Crystal	Symmetry	Case	measured	Theory	Result
PbSnSSe	R3m	-2% biaxial strain in the (0001) plane	-	DFT (PBEsol)	a 4.098 Å; c lattice constant 20.94 Å; mass density 7.147 g/cm3; average nearest-neighbor distance 2.902 Å; minimum first-shell distance around Pb 2.940 Å; maximum distance from Pb to its first-shell neighbors 3.016 Å
trigonal GST-147	-	-1% biaxial strain in the (0001) plane	unstrained GeSb4Te7 (trigonal, P-3m1): a = 4.25, c = 23.852 Å, density 6.503 g/cm³ (calculated from lattice parameters)	rev-vdW-DF2	a 4.261 Å; c lattice constant 23.91 Å; mass density 6.416 g/cm3; average nearest-neighbor distance 3.022 Å; minimum first-shell distance around Ge 2.990 Å; maximum distance from Ge to its first-shell neighbors 2.990 Å
Ti3Pd3GeSi2	P-62m	-1.2% biaxial strain in the (0001) plane	-	DFT (r2SCAN)	a 6.372 Å; c lattice constant 3.824 Å; mass density 7.308 g/cm3; average nearest-neighbor distance 2.498 Å; minimum first-shell distance around Ti 2.676 Å; maximum distance from Ti to its first-shell neighbors 3.306 Å
β-Mn2V2O7	C2/m	+1.5% uniaxial strain along [100]	Mn2V2O7 (C2/m): a = 6.71, b = 8.726, c = 4.97 Å (on the paper's own axes); unstrained Mn2V2O7 (thortveitite type, C2/m): density 3.8 g/cm³ (X-ray)	DFT (r2SCAN)	a 6.486 Å; lattice constant b 8.682 Å; c lattice constant 4.992 Å; mass density 3.916 g/cm3; average nearest-neighbor distance 1.792 Å; minimum first-shell distance around Mn 2.063 Å
sodium metasilicate	Cmc2_1	+2% biaxial strain in the (010) plane	Na2SiO3 (Cmc21): a = 10.43, b = 6.02, c = 4.81 Å (diffraction, on the paper's own axes); unstrained Na2SiO3 (Cmc21): density 2.614 g/cm³	DFT (PBEsol)	a 10.76 Å; lattice constant b 5.998 Å; c lattice constant 4.916 Å; mass density 2.556 g/cm3; average nearest-neighbor distance 1.855 Å; minimum first-shell distance around O 1.615 Å
In2NiSn	P3m1	at 2 GPa	-	DFT (PBE)	a 3.343 Å; c lattice constant 9.074 Å; mass density 7.697 g/cm3; average nearest-neighbor distance 2.798 Å; minimum first-shell distance around In 2.662 Å; maximum distance from In to its first-shell neighbors 3.393 Å
WMoGeSi3	Amm2	-	-	DFT (r2SCAN)	a 4.576 Å; lattice constant b 4.582 Å; c lattice constant 7.908 Å; mass density 8.747 g/cm3; average nearest-neighbor distance 2.601 Å
ScTeCl	-	2D form, +2% uniaxial strain along a shortest lattice vector	-	DFT (r2SCAN)	a 4.569 Å; average nearest-neighbor distance 2.455 Å; thickness d from the bottommost to the topmost atom 5.963 Å; minimum first-shell distance around Sc 2.264 Å; maximum distance from Sc to its first-shell neighbors 2.264 Å; transverse in-plane strain ε_trans -1.516 %